Within PBE, ZrGeTe (No. 164) is found to have an average volume per atom of 26.4 Å³/atom. As measured, ZrGeTe (P4/nmm) has a volume of 21.42 Å³/atom (diffraction).